Task: estimate the DFT-PBEsol result for K2PdSe2 (Cmc21).
Answer: cell volume per atom 27 Å3/atom

Q: What does hybrid DFT (HSE06) give for Mg2ZnHgTe4 (Pm)?
A: The cell volume per atom is 33 Å3/atom.

Task: estimate the HSE06+D3(BJ) result for C10H12O8 (P-1) (at p = 6 GPa).
Answer: cell volume per atom 8 Å3/atom
Measurements on C10H12O8 (P-1) at ambient pressure find a volume of 9.93 Å³/atom (295 K, diffraction).

Task: estimate the hybrid DFT (HSE06) result for K2TlPO4 (Imm2) ((001) in-plane biaxial strain of +1.5%).
Answer: cell volume per atom 18 Å3/atom